Calculations on Ca1 Cd1 Mg2 Se4 (space group Cm) with SevenNet-0 (machine-learned potential) (remark: without LO-TO splitting) yield a highest-frequency Γ mode without LO–TO splitting of 258 cm-1.

Calculations on NiO (space group P42/mmc) (+1% uniaxial strain along [100]) with PBEsol yield a strain energy Es of 0.624 meV/atom and a σ (uniaxial, tension positive) of 2.280 GPa.

Calculations on Cd1 Hg1 S1 Te1 (space group P3m1) ((0001) in-plane biaxial strain of -2%) with PBEsol yield an atomic volume of 29 Å^3/atom.

Calculations on wurtzite gallium antimonide (space group P6₃mc) with PET-MAD-S 1.6+D3(BJ) (machine-learned potential) yield a C44 of 26.42 GPa, a Poisson's ratio (Voigt–Reuss–Hill average) of 0.246, a theoretical Vickers hardness (Hv, empirical model) of 4.772 GPa, a longitudinal acoustic velocity (polycrystalline average) of 4.096 km/s, a S-wave velocity of the polycrystalline material of 2.377 km/s and a Debye temperature (elastic) of 257.3 K. In experiments on GaSb (F-43m), the Poisson's ratio is 0.248 (isotropic average of measured elastic constants), the longitudinal speed of sound is 4.26 km/s (298 K), the transverse speed of sound is 2.52 km/s and the Debye temperature is 266 K. In experiments on GaSb (zincblende, F-43m), the hardness is 450 kgf/mm².

With PBEsol, we obtain for rutile-type beryllium fluoride a crystal density of 3.462 g cm⁻³, a ⟨dNN⟩ of 1.712 Å, a lattice constant a of 4.201 Å, a unit-cell parameter c of 2.556 Å and a minimum nearest-neighbour distance for Be of 1.712 Å. When BeF2 (amorphous, glass) is measured, the density is 1.99 g/cm³.

With PBE0@PBE, we obtain for ordered Mg₀.₂₅Zn₀.₇₅O (space group P3m1) (-1% [0001] uniaxial strain) a calculated energy gap of 3.8 eV. In the lab, Mg0.25Zn0.75O (alloy, P63mc) shows a band gap of 3.83 eV (film, optical absorption).

Calculations on ordered AlP₀.₆As₀.₄ (space group R3m) with PBEsol yield a harmonic mean of the directional hole effective masses of 0.341 m_e.

With PET-OMat-S (machine-learned potential), we obtain for Pb4SSe2Te (space group R3m) (-1% biaxial strain in the (0001) plane) an atomic volume of 30 Å^3/atom.

With PBE, we obtain for Cs1 Nb2 O7 Sc1 (space group P4/mmm) (remark: doubtful: it includes the strain energy of another functional's geometry) a formation enthalpy of -2.6 eV per atom.

With MACE-MPA-0 (machine-learned potential), we obtain for B2 CoFe (space group Pm-3m) (at 6 GPa) an atomic volume of 11 Å^3/atom. As measured, CoFe (Pm-3m) at ambient pressure has a volume of 11.66 Å³/atom (diffraction).

Calculations on Hf1 S2 Se2 Zr1 (space group Pm) (+0.8% [010] uniaxial strain) with PBE+D3(BJ) yield a strain energy Es of 0.521 meV/atom and a σ (uniaxial, tension positive) of 0.964 GPa.

With PBE, we obtain for Cd2 Te3 Zn1 (space group Imm2) a lowest q = 0 optical phonon frequency ν_opt (minus sign if imaginary) of 37.62 cm-1.

With PBEsol, we obtain for Ba1 Ge1 Hf1 O6 Sr1 (space group F4̄3m) (remark: doubtful) a harmonic mean of the directional hole effective masses of 1.136 m_e.

Calculations on Al1 N4 Sc2 Y1 (space group I4̄m2) ((001) in-plane biaxial strain of +0.75%) with PBEsol yield a strain component in the direction normal to (001) of -0.410 %.

Calculations on copper(II) selenide (space group P4/nmm) with PBE+D3(BJ) yield an atomic volume of 18 Å^3/atom. In the lab, CuSe (P63/mmc) shows a volume of 19.31 Å³/atom (diffraction).

Calculations on Ca2 O6 Sn1 Ti1 (space group P4/mmm) (P = 12 GPa) with r2SCAN yield a lattice constant a of 3.874 Å, a unit-cell parameter c of 7.721 Å, a crystal density of 4.911 g cm⁻³, a ⟨dNN⟩ of 2.063 Å, a d_min(Sn–first shell) of 1.937 Å and a longest Sn bond length in the first coordination shell of 1.993 Å.

With SevenNet-l3i5 (machine-learned potential), we obtain for SnSi2C3 (space group P3m1) a C44 of 68.53 GPa.

With PBE, we obtain for CrTiCN (space group Cm) (+1.2% uniaxial strain along [010]) a lattice constant a of 5.117 Å, a unit cell dimension b of 3.058 Å, a unit-cell parameter c of 5.095 Å, a crystal density of 5.581 g cm⁻³, a ⟨dNN⟩ of 2.075 Å and a d_min(C–first shell) of 2.046 Å.

Calculations on Ga1 Sn1 (space group Imm2) with r2SCAN yield a mean density of states in a window of roughly ±0.2 eV centred on EF of 0.463 states/eV per atom.

With SevenNet-0+D3(BJ) (machine-learned potential), we obtain for tantalum pentoxide (space group Pmmn) ((100) in-plane biaxial strain of +0.75%) (remark: doubtful) a strain energy Es of 1.725 meV/atom and a mean biaxial stress (tension positive) of 2.493 GPa.

Calculations on ordered Sc₀.₅Al₀.₅N (space group R3̄m) with LDA yield a crystal density of 4.348 g cm⁻³ and a ⟨dNN⟩ of 2.096 Å.

With r2SCAN+rVV10+SOC, we obtain for Sn1 Te4 W1 (space group P3m1) (remark: doubtful: it includes the strain energy of another functional's geometry) a formation enthalpy of 0.1 eV per atom.

Calculations on WC-type tantalum carbide with SevenNet-0 (machine-learned potential) yield an atomic volume of 12 Å^3/atom. In experiments on TaC (Fm-3m), the volume is 11.04 Å³/atom (diffraction).

Calculations on Ge2 Ir1 Mo1 (space group P2₁) with PET-OMAD-S (machine-learned potential) yield an atomic volume of 15 Å^3/atom.

Calculations on Cd1 I1 Sb1 Sn1 (space group Pmmn) with vdW-DF-cx yield a mean density of states in a window of roughly ±0.2 eV centred on EF of 0.379 states/eV per atom.

With PBE, we obtain for Li2AuAl3O6 (space group C2/m) a harmonic mean of the directional hole effective masses of 0.368 m_e.

Calculations on ZrTiO4 (space group P21/m) (at 3 GPa) with CHGNet 0.3.0 (machine-learned potential) (remark: doubtful: the cell's symmetry or starting geometry may have kept it from a lower structure) yield an atomic volume of 11 Å^3/atom.

Calculations on Ga7 P3 Sb4 (space group R3m) (+2% [0001] uniaxial strain) with PBEsol yield a lattice constant a of 4.106 Å, a unit-cell parameter c of 72.19 Å, a crystal density of 5.047 g cm⁻³, a ⟨dNN⟩ of 2.481 Å, a d_min(Sb–first shell) of 2.583 Å and a longest Sb bond length in the first coordination shell of 2.691 Å.

With GLLB-SC, we obtain for PbSb2O6-type strontium metaantimonate ((0001) in-plane biaxial strain of -1.5%) a calculated energy gap of 5.9 eV. In experiments on unstrained SrSb2O6 (P-31m), the band gap is 5.0 eV (powder, optical).

With PBEsol, we obtain for ordered Zr₀.₇₅Hf₀.₂₅S₂ (space group P4̄m2) a lowest q = 0 optical phonon frequency ν_opt (minus sign if imaginary) of -59.60 cm-1.

With rSCAN, we obtain for ordered Si₀.₅Ge₀.₂₅Sn₀.₂₅ (space group R3m) (+1.6% [11̄00] uniaxial strain) an atomic volume of 25 Å^3/atom.

With SevenNet-l3i5+D3(BJ) (machine-learned potential), we obtain for BST50 (space group Amm2) ((001) in-plane biaxial strain of +1.2%) an atomic volume of 13 Å^3/atom.